Computed values

[LDA] InAlN₂ (space group Cm, No. 8), -1.5% [100] uniaxial strain: lattice constant a = 11.84 angstrom, unit cell dimension b = 3.289 angstrom, unit cell dimension c = 5.710 angstrom, density = 5.697 g/cm^3, average nearest-neighbour interatomic distance = 1.940 angstrom, distance from indium to the closest atom in its first coordination shell = 2.074 angstrom
[PBE+D3(BJ)] MgHgI₄ (space group P-4m2, No. 115) (remark: doubtful): lattice constant a = 4.360 angstrom
[PBE] wurtzite GaAs (space group P6₃mc, No. 186), (0001) biaxial strain, ε = +1.2%: lattice constant a = 4.098 angstrom, unit cell dimension c = 6.646 angstrom, density = 4.969 g/cm^3, average nearest-neighbour interatomic distance = 2.500 angstrom, distance from gallium to the closest atom in its first coordination shell = 2.500 angstrom, largest Ga–ligand distance in the first coordination shell = 2.505 angstrom [experiment: unstrained GaAs (P63mc): a = 3.989, c = 6.564 Å (powder); unstrained GaAs (cubic, F-43m): density 5307 kg/m³ (single crystal)]
[PBEsol] NbWMo₅ (space group Fmm2, No. 42), +0.8% [001] uniaxial strain: lattice constant a = 3.141 angstrom, unit cell dimension b = 4.440 angstrom, unit cell dimension c = 31.47 angstrom, density = 11.45 g/cm^3, average nearest-neighbour interatomic distance = 2.715 angstrom, distance from tungsten to the closest atom in its first coordination shell = 2.719 angstrom
[PBE+D3(BJ)] In2Ga2Se3Te (space group P3m1), -3% biaxial strain in the (0001) plane: lattice constant a = 3.849 angstrom, unit cell dimension c = 16.80 angstrom, density = 5.655 g/cm^3, average nearest-neighbour interatomic distance = 2.578 angstrom, distance from gallium to the closest atom in its first coordination shell = 2.503 angstrom, largest Ga–ligand distance in the first coordination shell = 2.614 angstrom
[PBEsol] KLiNb₂O₆ (space group R32, No. 155), under 4 GPa: lattice constant a = 5.414 angstrom, unit cell dimension c = 13.66 angstrom, density = 4.709 g/cm^3, average nearest-neighbour interatomic distance = 2.045 angstrom, distance from niobium to the closest atom in its first coordination shell = 1.957 angstrom, largest Nb–ligand distance in the first coordination shell = 1.991 angstrom
[PBEsol] PbBi5 (space group P-62m), at 6 GPa: lattice constant a = 5.933 angstrom, unit cell dimension c = 5.436 angstrom, density = 12.55 g/cm^3, average nearest-neighbour interatomic distance = 3.361 angstrom, distance from lead to the closest atom in its first coordination shell = 3.363 angstrom, largest Pb–ligand distance in the first coordination shell = 3.425 angstrom
[PBEsol] Hf2Zr3Al (space group R32): lattice constant a = 5.433 angstrom, unit cell dimension c = 14.82 angstrom, density = 8.649 g/cm^3, average nearest-neighbour interatomic distance = 3.026 angstrom